First-principles data

According to PBEsol, KSrZrNbO6 (space group P4/nmm) (+0.75% biaxial strain in the (001) plane) has a calculated smallest valence-to-conduction band gap at the same k-point of 1.008 eV.

According to PBE, N<sub>2</sub>NbTa (space group P-6m2) has a calculated density of 11.46 g/cm^3 and a mean nearest-neighbour distance of 2.235 angstrom.

At the PBE level, LuScSe<sub>8</sub>Ta<sub>2</sub> (space group Cm) shows a cell length a of 19.30 angstrom, a b-axis length of 5.021 angstrom, a c-axis lattice parameter of 6.853 angstrom, a calculated density of 6.077 g/cm^3, a mean nearest-neighbour distance of 2.526 angstrom and a conventional-cell β of 93.28 °.

At the PBEsol level, a sheet of VCrCl6 (+0.5% uniaxial strain in its plane, at right angles to a shortest lattice vector) (remark: doubtful: the cells may differ in a second way, such as a distortion that only some of them made, so their differences needn't come from the stated change) shows a mean nearest-neighbour distance of 2.327 angstrom, a height difference Δz between the highest and lowest atoms of 2.693 angstrom, a minimum first-shell coordination distance d<sub>min</sub> of Cl of 2.323 angstrom, a maximum first-shell bond length around chlorine of 2.366 angstrom and an in-plane strain perpendicular to the loading direction of 0.216 %.

According to revPBE, AlBiO<sub>3</sub> (space group R3m) ((0001) plane strained biaxially by -2.4%) has a cell volume per atom of 11.4 Å³/atom.

According to MACE-MPA-0 (machine-learned potential), zinc-blende HgSe (space group F-43m) ((111) plane strained biaxially by -2.4%) (remark: without LO-TO splitting) has a highest optical phonon frequency at Γ of 112 cm⁻¹. Measurements on unstrained HgSe (F-43m) find a highest zone-centre phonon of 133 cm⁻¹ (90 K, Raman scattering).

At the WC level, LaH2F (space group P6/mmm) (remark: doubtful) shows a hole effective mass (harmonic mean over directions) of 0.293 mₑ.

At the MS2 level, Ag<sub>2</sub>NiSn (space group Fm-3m) shows a cell volume per atom of 16.2 Å³/atom.

According to Tersoff (force field), Ge<sub>3</sub>Si (space group P-3m1) ((11-20) plane strained biaxially by +1%) has a ΔE vs. the undeformed cell of 2.430 meV per atom and an average of the two in-plane principal stresses (tension taken as positive) of 1.745 GPa.

At the SevenNet-l3i5 (machine-learned potential) level, Mg3Ag4In (space group R-3m) (+0.5% biaxial strain in the (0001) plane) shows a cell volume per atom of 19.1 Å³/atom.

According to PBEsol0, AsIn<sub>4</sub>P<sub>2</sub>Sb (space group Pmm2) has a calculated E<sub>g</sub> of 0.50 eV.

According to TPSS, Al<sub>3</sub>B<sub>2</sub>InN<sub>6</sub> (space group P3m1) has an effective mass of electrons of 0.48 mₑ.

According to PBE+D4, alpha-MgH2 (space group P42/mnm) has an elastic modulus C<sub>33</sub> of 128.8 GPa, an elastic modulus C<sub>44</sub> of 37.75 GPa, a Hill-averaged Poisson ratio of 0.198, a polycrystalline longitudinal sound velocity of 8.026 km s⁻¹, a speed of sound (shear waves, polycrystal) of 4.927 km s⁻¹ and a Debye temperature Θ<sub>D</sub> from the average sound velocity of 751.7 K.

At the PBE level, a sheet of RuPd4AlI2 shows a cell length a of 3.965 angstrom, a mean nearest-neighbour distance of 2.727 angstrom, a height difference Δz between the highest and lowest atoms of 7.691 angstrom, a minimum first-shell coordination distance d<sub>min</sub> of Ru of 2.692 angstrom and a maximum first-shell bond length around ruthenium of 2.804 angstrom.

According to SevenNet-0+D3(BJ) (machine-learned potential), orthorhombic Se<sub>2</sub>Si (space group Ibam) ((100) plane strained biaxially by -0.5%) (remark: doubtful: it relaxed to a cell whose proportions differ from the given one's by over 8%) has a ΔE vs. the undeformed cell of 0.157 meV per atom and an average of the two in-plane principal stresses (tension taken as positive) of -0.188 GPa.

At the PET-MAD-S 1.6 (machine-learned potential) level, a 2D sheet of O<sub>2</sub>W (remark: without LO-TO splitting) shows a highest optical phonon frequency at Γ of 699 cm⁻¹.

At the r2SCAN level, C<sub>6</sub>SnTi<sub>5</sub> (space group C2/m) shows a calculated E<sub>g</sub> of 0.00 eV.

At the PW91 level, CdTe shows a G<sub>Hill</sub> of 13.18 GPa, a Young's modulus E in the Hill approximation of 35.76 GPa, an elastic modulus C<sub>44</sub> of 18.54 GPa, a speed of sound (shear waves, polycrystal) of 1.549 km s⁻¹ and a Debye temperature Θ<sub>D</sub> from the average sound velocity of 156.8 K. When CdTe (F-43m) is measured, the shear modulus is 14.2 GPa, the Young's modulus is 36.52 GPa (cubic), the C44 is 20.44 GPa (zincblende, 300 K), the transverse speed of sound is 1.7 km/s (zincblende, 300 K) and the Debye temperature is 163 K (sphalerite, 0 K).

According to PBE, InP2N3 (space group Cm) has a lowest optical-branch frequency at the BZ center (negative for an imaginary mode) of 144.1 cm⁻¹.

At the LDA level, InN<sub>4</sub>Sc<sub>3</sub> (space group C2/m) ((001) plane strained biaxially by +1%) shows a cell volume per atom of 11.4 Å³/atom.

At the PET-MAD-S 1.6 (machine-learned potential) level, O<sub>6</sub>ReW (space group P4/mmm) shows a Debye temperature Θ<sub>D</sub> from the average sound velocity of 582.9 K.

According to PBEsol, Al<sub>3</sub>As<sub>2</sub>N (space group I-4m2) has a Debye temperature Θ<sub>D</sub> from the average sound velocity of 444.2 K.

At the PBE level, AlAs<sub>4</sub>Ga<sub>3</sub> (space group Pmm2) shows a hole effective mass (harmonic mean over directions) of 0.086 mₑ.

At the HSE06@PBE level, wurtzite BeTe (space group P6<sub>3</sub>mc) ((0001) in-plane biaxial strain of -3.6%, no out-of-plane cell relaxation) shows a calculated E<sub>g</sub> of 2.48 eV. Measurements on unstrained BeTe (F-43m) find a band gap of 2.8 eV.

At the MACE-MPA-0 (machine-learned potential) level, 2H-GeSi shows a lowest optical-branch frequency at the BZ center (negative for an imaginary mode) of 91.37 cm⁻¹.

According to PBEsol, CuO (space group P6<sub>3</sub>/mmc) has a calculated density of 5.309 g/cm^3, a mean nearest-neighbour distance of 1.845 angstrom, a cell length a of 3.193 angstrom and a mean radius of the first coordination shell around the oxygen site of 2.148 angstrom. In the lab, CuO (monoclinic, C2/c) shows a density of 6.4 g/cm³ (298 K).

At the PBEsol level, a 2D sheet of Mn<sub>4</sub>Se<sub>3</sub>Te shows a DOS within ~0.2 eV of E<sub>F</sub> of 0.504 states/eV per atom, a spin polarization near E<sub>F</sub> of 37.60 % and a largest atomic spin magnetic moment of 1.553 μ_B.

According to vdW-DF2, TaNbCN (space group P-6) has a calculated E<sub>g</sub> of 0.00 eV.

At the rigid-ion Morse (force field) level, O<sub>8</sub>SiSn<sub>2</sub>Ti (space group P-1) shows a bulk modulus K of 236 GPa.

According to vdW-DF-cx, Cl<sub>8</sub>HgK<sub>4</sub>Zn (space group Pm) (remark: doubtful) has a hole effective mass (harmonic mean over directions) of 1.221 mₑ.

At the PBE level, S<sub>3</sub>SeZn<sub>4</sub> (space group P3m1) shows a calculated smallest valence-to-conduction band gap at the same k-point of 1.436 eV.

At the LDA level, CoNiB (space group Fmmm) shows a DOS within ~0.2 eV of E<sub>F</sub> of 0.822 states/eV per atom, a spin polarization near E<sub>F</sub> of -2.19 % and a largest atomic spin magnetic moment of 0.350 μ_B.